Simulation summary

HSE06@PBE gives a (010) slab of Y2GaAlN4 in Cm, no. 8 (5.2 Å film) an ionization energy of 4.43 eV.
WC gives the (010) surface of GeSi2N4 in P21/m (4.4 Å film) an ionization energy of 5.83 eV.
PBE+D3 gives a (110)-oriented film of BeSnP2 (about 10 Å thick (on the ordered crystal's own axes)) an ionization energy of 5.22 eV.
PBEsol gives the (11-20) surface of Cd2AsCl in P3m1 (6.7 Å film) an ionization energy of 5.31 eV.
r2SCAN gives a (11-20) slab of InAlAsSb in P3m1, no. 156 (8.6 Å film) an ionization energy of 5.31 eV.
PBEsol+D3(BJ) predicts that the (100) surface of SnSiO4 in P-421m (8.9 Å film) has an ionization energy of 7.43 eV.
LDA predicts that a (10-10) slab of Cd3MgZn2O6 in P31m, no. 157 (5.1 Å film) has an ionization energy of 5.95 eV.
LDA gives a (100) slab of rutile tin dioxide (11.9 Å film) an ionization energy of 8.13 eV. When SnO2 (P42/mnm) is measured, the ionisation energy is 7.9 eV.
HSE06@PBE predicts that a (110) slab of rock-salt lithium chloride (14.3 Å film) has an ionization energy of 7.72 eV.
PBE gives a sheet of In2SeS in R3m (1 layer) (remark: doubtful) an ionization energy of 6.30 eV.
HSE06@PBE predicts that a nanosheet of HfSSe in P3m1, no. 156 (3 layers) (remark: doubtful: the k-mesh, or the interpolation on it, may be too coarse) has an ionization energy of 6.12 eV.
HSEsol predicts that a (11-20) slab of Al2CTe in R3m, no. 160 (5.4 Å film) has an ionization energy of 4.80 eV.
PBE0@PBE predicts that a (11-20) slab of lanthanum yttrium oxide in P3m1, no. 156 (5.7 Å film) has an ionization energy of 5.41 eV.
LDA predicts that a nanosheet of orthorhombic thallium iodide (2 layers) has an ionization energy of 5.38 eV. In the lab, TlI (Cmcm) shows an ionisation energy of 5.6 eV (photoelectric emission).
HSE06@PBE predicts that the (110) surface of NbN in I41md (17.5 Å film) has an ionization energy of 3.01 eV.
r2SCAN+rVV10 gives a sheet of GeSb2Te4 in R3m (1 layer) (remark: doubtful) an ionization energy of 5.22 eV.
r2SCAN+rVV10 gives a (100) slab of chalcostibite copper antimony disulfide in Pnma, no. 62 (12.0 Å film) an ionization energy of 5.14 eV. Experimentally, CuSbS2 (Pnma) has an ionisation energy of 4.98 eV (thermally treated, after in vacuo surface cleaning, residual Na and oxide, XPS).
PBE gives a (110) slab of tantalum pentoxide in Cmmm, no. 65 (11.1 Å film) an ionization energy of 6.47 eV.
PBE gives a (110) slab of GeSiO4 in I41md, no. 109 (6.5 Å film) an ionization energy of 8.46 eV.
PBEsol gives a (11-20) slab of wurtzite cadmium telluride (9.4 Å film) an ionization energy of 5.48 eV. Measurements on CdTe (phase not stated) find an ionisation energy of 5.78 eV (photothreshold).
PBEsol predicts that a (11-20) slab of Ga2AsBi in R3m, no. 160 (8.5 Å film) has an ionization energy of 4.45 eV.
LAK gives the (110) surface of AlSb in F-43m (19.6 Å film) an ionization energy of 5.00 eV. Measurements on it find an ionisation energy of 5.22 eV (single crystal, (110) face, 2e+17 carriers per cm³, 300 K, p-type, photoemission threshold).
PBEsol gives the (110) surface of chalcopyrite CuInSe2 in I-42d (6.1 Å film) an ionization energy of 5.16 eV. As measured, CuInSe2 (I-42d) has an ionisation energy of 5.65 eV (single crystal, (011) face, photoelectron spectroscopy).
HSE06@PBE gives a (10-10) slab of Zn2SSe in P63mc, no. 186 (6.8 Å film) an ionization energy of 6.36 eV.